{"compound": "Nb2AlC (niobium aluminum carbide)", "space_group": "P63/mmc", "system": "fixed Zr2AlC cell", "method": "SevenNet-0 (machine-learned potential)", "second-order elastic constant C44 [GPa]": 19.37, "VRH Poisson's ratio": 0.311, "isotropic aggregate V_P [km/s]": 4.603, "transverse sound velocity v_t of the polycrystalline aggregate [km/s]": 2.410, "Debye characteristic temperature from elastic data [K]": 308.6, "measured": "unstrained Nb2AlC (P63/mmc): Poisson's ratio = 0.21 (polycrystal, ultrasonic speeds of sound), longitudinal speed of sound = 7.125 km/s (polycrystal, ultrasonic speeds of sound), transverse speed of sound = 4.306 km/s (polycrystal, ultrasonic speeds of sound), Debye temperature = 577 K (polycrystal, from elastic constants, ultrasonic speeds of sound)"}
{"compound": "intermetallic HfZr3Ti3Al", "space_group": "P3m1", "method": "PET-OMAD-S (machine-learned potential)", "second-order elastic constant C44 [GPa]": 34.06, "VRH Poisson's ratio": 0.392, "isotropic aggregate V_P [km/s]": 4.391, "transverse sound velocity v_t of the polycrystalline aggregate [km/s]": 1.851, "Debye characteristic temperature from elastic data [K]": 232.4}
{"compound": "NbS", "space_group": "P4/nmm", "method": "SevenNet-0 (machine-learned potential)", "second-order elastic constant C44 [GPa]": 28.43, "VRH Poisson's ratio": 0.337, "isotropic aggregate V_P [km/s]": 4.350, "transverse sound velocity v_t of the polycrystalline aggregate [km/s]": 2.159, "Debye characteristic temperature from elastic data [K]": 283.9}
{"compound": "3R-silver aluminum oxide", "method": "SevenNet-0 (machine-learned potential)", "second-order elastic constant C44 [GPa]": 15.08, "VRH Poisson's ratio": 0.345}
{"compound": "intermetallic ZrPd3", "space_group": "Pm-3m", "method": "DFT (r2SCAN)", "second-order elastic constant C44 [GPa]": 97.75, "VRH Poisson's ratio": 0.306, "isotropic aggregate V_P [km/s]": 5.306, "transverse sound velocity v_t of the polycrystalline aggregate [km/s]": 2.802, "Debye characteristic temperature from elastic data [K]": 370.0}
{"compound": "LaPt3Ge (lanthanum platinum germanide)", "space_group": "P4mm", "method": "PET-OMat-S (machine-learned potential)", "second-order elastic constant C44 [GPa]": 52.85, "VRH Poisson's ratio": 0.333, "isotropic aggregate V_P [km/s]": 3.795, "transverse sound velocity v_t of the polycrystalline aggregate [km/s]": 1.900, "Debye characteristic temperature from elastic data [K]": 234.9}
{"compound": "intermetallic V2Ir3Zn", "space_group": "P4/mmm", "method": "MACE-MPA-0 (machine-learned potential)", "second-order elastic constant C44 [GPa]": 116.4, "VRH Poisson's ratio": 0.307, "isotropic aggregate V_P [km/s]": 5.064, "transverse sound velocity v_t of the polycrystalline aggregate [km/s]": 2.672, "Debye characteristic temperature from elastic data [K]": 368.9}
{"compound": "C5CrSi2Ta2", "space_group": "P3m1", "method": "PET-OMat-S (machine-learned potential)", "second-order elastic constant C44 [GPa]": 36.65, "VRH Poisson's ratio": 0.336, "isotropic aggregate V_P [km/s]": 6.212, "transverse sound velocity v_t of the polycrystalline aggregate [km/s]": 3.084, "Debye characteristic temperature from elastic data [K]": 447.7}
{"compound": "Co3Ni5Ge4", "space_group": "P3m1", "method": "SevenNet-l3i5 (machine-learned potential)", "second-order elastic constant C44 [GPa]": 24.11, "VRH Poisson's ratio": 0.419, "isotropic aggregate V_P [km/s]": 4.965, "transverse sound velocity v_t of the polycrystalline aggregate [km/s]": 1.851, "Debye characteristic temperature from elastic data [K]": 275.2}
{"compound": "calcium orthotellurate", "space_group": "R-3", "method": "MACE-MPA-0 (machine-learned potential)", "second-order elastic constant C44 [GPa]": 54.93, "VRH Poisson's ratio": 0.260, "isotropic aggregate V_P [km/s]": 6.613, "transverse sound velocity v_t of the polycrystalline aggregate [km/s]": 3.767, "Debye characteristic temperature from elastic data [K]": 520.8}
{"compound": "LiLuRhSb", "space_group": "F-43m", "system": "on the lattice of LiScRhSb", "method": "DFT (r2SCAN)", "second-order elastic constant C44 [GPa]": 92.12, "VRH Poisson's ratio": 0.289, "isotropic aggregate V_P [km/s]": 4.795, "transverse sound velocity v_t of the polycrystalline aggregate [km/s]": 2.614, "Debye characteristic temperature from elastic data [K]": 341.4}
{"compound": "intermetallic Cr3Ru4Zn", "space_group": "R-3m", "method": "PET-OMat-S (machine-learned potential)", "second-order elastic constant C44 [GPa]": 68.63, "VRH Poisson's ratio": 0.336, "isotropic aggregate V_P [km/s]": 5.803, "transverse sound velocity v_t of the polycrystalline aggregate [km/s]": 2.883, "Debye characteristic temperature from elastic data [K]": 406.8}
{"compound": "AsNa2PZn2", "space_group": "P-4m2", "method": "PET-OMAD-S (machine-learned potential)", "second-order elastic constant C44 [GPa]": 5.98, "VRH Poisson's ratio": 0.375, "isotropic aggregate V_P [km/s]": 4.275, "transverse sound velocity v_t of the polycrystalline aggregate [km/s]": 1.912, "Debye characteristic temperature from elastic data [K]": 239.3}
{"compound": "Al2Co2FeRuTi2", "space_group": "P-4m2", "method": "SevenNet-l3i5 (machine-learned potential)", "second-order elastic constant C44 [GPa]": 73.28, "VRH Poisson's ratio": 0.359, "isotropic aggregate V_P [km/s]": 6.588, "transverse sound velocity v_t of the polycrystalline aggregate [km/s]": 3.087, "Debye characteristic temperature from elastic data [K]": 441.5}
{"compound": "GePt4Se5", "space_group": "R-3m", "method": "PET-OMat-S (machine-learned potential)", "second-order elastic constant C44 [GPa]": 58.68, "VRH Poisson's ratio": 0.374, "isotropic aggregate V_P [km/s]": 3.663, "transverse sound velocity v_t of the polycrystalline aggregate [km/s]": 1.642, "Debye characteristic temperature from elastic data [K]": 206.4}
{"compound": "CdHgSeTe", "space_group": "P4/nmm", "method": "PET-MAD-S 1.6 (machine-learned potential)", "second-order elastic constant C44 [GPa]": 17.95, "VRH Poisson's ratio": 0.303, "isotropic aggregate V_P [km/s]": 3.141, "transverse sound velocity v_t of the polycrystalline aggregate [km/s]": 1.669, "Debye characteristic temperature from elastic data [K]": 187.1}
{"compound": "intermetallic MnFeCoNi5", "space_group": "P4/mmm", "method": "PET-OMat-S (machine-learned potential)", "second-order elastic constant C44 [GPa]": 132.7, "VRH Poisson's ratio": 0.282, "isotropic aggregate V_P [km/s]": 5.920, "transverse sound velocity v_t of the polycrystalline aggregate [km/s]": 3.263, "Debye characteristic temperature from elastic data [K]": 484.9}
{"compound": "CsLuO2 (cesium lutetium oxide)", "space_group": "R-3m", "method": "MACE-MPA-0 (machine-learned potential)", "second-order elastic constant C44 [GPa]": 32.49, "VRH Poisson's ratio": 0.260, "isotropic aggregate V_P [km/s]": 4.450, "transverse sound velocity v_t of the polycrystalline aggregate [km/s]": 2.535, "Debye characteristic temperature from elastic data [K]": 321.0}
{"compound": "intermetallic Hf3Co2Ag3", "space_group": "P-62m", "method": "SevenNet-0 (machine-learned potential)", "second-order elastic constant C44 [GPa]": 38.11, "VRH Poisson's ratio": 0.387, "isotropic aggregate V_P [km/s]": 3.598, "transverse sound velocity v_t of the polycrystalline aggregate [km/s]": 1.547, "Debye characteristic temperature from elastic data [K]": 200.3}
{"compound": "intermetallic Sc4AgNi2Mg", "space_group": "R-3m", "method": "PET-OMat-S (machine-learned potential)", "second-order elastic constant C44 [GPa]": 16.43, "VRH Poisson's ratio": 0.384, "isotropic aggregate V_P [km/s]": 4.647, "transverse sound velocity v_t of the polycrystalline aggregate [km/s]": 2.016, "Debye characteristic temperature from elastic data [K]": 256.4}
{"compound": "intermetallic YLuIn2Al4", "space_group": "P4/mmm", "method": "MACE-MPA-0 (machine-learned potential)", "second-order elastic constant C44 [GPa]": 51.73, "VRH Poisson's ratio": 0.228, "isotropic aggregate V_P [km/s]": 4.474, "transverse sound velocity v_t of the polycrystalline aggregate [km/s]": 2.656, "Debye characteristic temperature from elastic data [K]": 318.4}
{"compound": "Hf3O2Te2Zr", "space_group": "P3m1", "system": "fixed Hf3ZrC2Te2 cell", "method": "MACE-MPA-0 (machine-learned potential)", "second-order elastic constant C44 [GPa]": 72.45, "VRH Poisson's ratio": 0.342, "isotropic aggregate V_P [km/s]": 4.416, "transverse sound velocity v_t of the polycrystalline aggregate [km/s]": 2.164, "Debye characteristic temperature from elastic data [K]": 278.4}
{"compound": "Hf4Si2AsS", "space_group": "P-6m2", "method": "MACE-MPA-0 (machine-learned potential)", "second-order elastic constant C44 [GPa]": 101.7, "VRH Poisson's ratio": 0.262, "isotropic aggregate V_P [km/s]": 4.560, "transverse sound velocity v_t of the polycrystalline aggregate [km/s]": 2.589, "Debye characteristic temperature from elastic data [K]": 321.2}
{"compound": "Ag2Ba2O2Se2Zn", "space_group": "I4/mmm", "method": "SevenNet-0+D3(BJ) (machine-learned potential)", "second-order elastic constant C44 [GPa]": 30.22, "VRH Poisson's ratio": 0.310, "isotropic aggregate V_P [km/s]": 3.823, "transverse sound velocity v_t of the polycrystalline aggregate [km/s]": 2.006, "Debye characteristic temperature from elastic data [K]": 246.7}